DFT results

Ga3AsSb2 in I-4m2, +1.2% uniaxial strain along [001] by PBEsol (remark: without LO-TO splitting) → top optical phonon 237 cm-1
WMoO6 in P4/nmm by PET-OMat-S (machine-learned potential) (remark: without LO-TO splitting) → top optical phonon 987 cm-1
NbWS4, two-dimensional crystal, +2.4% biaxial strain in its plane by GFN1-xTB (tight binding) (remark: without LO-TO splitting) → top optical phonon 387 cm-1
ordered Si0.5Sn0.5 in Pmma by PET-MAD-S 1.6 (machine-learned potential) (remark: without LO-TO splitting) → top optical phonon 428 cm-1
KI in Pm-3m, +0.8% biaxial strain in the (110) plane by PBEsol (remark: without LO-TO splitting) → top optical phonon 77 cm-1; vs measured: KI (Fm-3m): highest zone-centre phonon = 101 cm⁻¹ (film, far-infrared transmission)
lanthanum tantalate (LaTaO4) in P2/c, +0.5% uniaxial strain along [001] by r2SCAN (remark: without LO-TO splitting) → top optical phonon 793 cm-1; vs measured: unstrained LaTaO4 (P21/c): highest zone-centre phonon = 832 cm⁻¹ (polycrystal, 97.5% dense, infrared reflectivity fit)
ScInGa2O6 in R3 by PBEsol (remark: without LO-TO splitting) → top optical phonon 642 cm-1
Co2ZrSi2 in I4/mmm, -0.75% uniaxial strain along [110] by SevenNet-0 (machine-learned potential) (remark: without LO-TO splitting) → top optical phonon 452 cm-1
aluminum nitride (AlN) in Fm-3m, -4.5% biaxial strain in the (110) plane by CHGNet 0.3.0 (machine-learned potential) (remark: without LO-TO splitting) → top optical phonon 588 cm-1; vs measured: AlN (F-43m): highest zone-centre phonon = 646 cm⁻¹ (film, infrared spectroscopic ellipsometry)
YSc2GaN4 in I4/mmm by r²SCAN+D3(BJ) (remark: without LO-TO splitting) → top optical phonon 542 cm-1
antifluorite dirhodium phosphide by PBEsol (remark: without LO-TO splitting) → top optical phonon 336 cm-1
Bi2Se2Te, sheet, +1.6% biaxial strain in its plane by PBEsol (remark: without LO-TO splitting) → top optical phonon 168 cm-1
ZrGa2-type TiAl2, +2% uniaxial strain along [010], other dimensions held by PET-OMAD-S (machine-learned potential) (remark: without LO-TO splitting) → top optical phonon 338 cm-1
PtNiCu2Al4 in Pmm2 by PET-OMat-S (machine-learned potential) (remark: without LO-TO splitting) → top optical phonon 328 cm-1
GeSb2S4 in R3m, at 1.5 GPa by rVV10 (remark: without LO-TO splitting) → top optical phonon 285 cm-1
strontium nitride chloride (Sr2NCl) in R-3m by PBE (remark: without LO-TO splitting) → top optical phonon 374 cm-1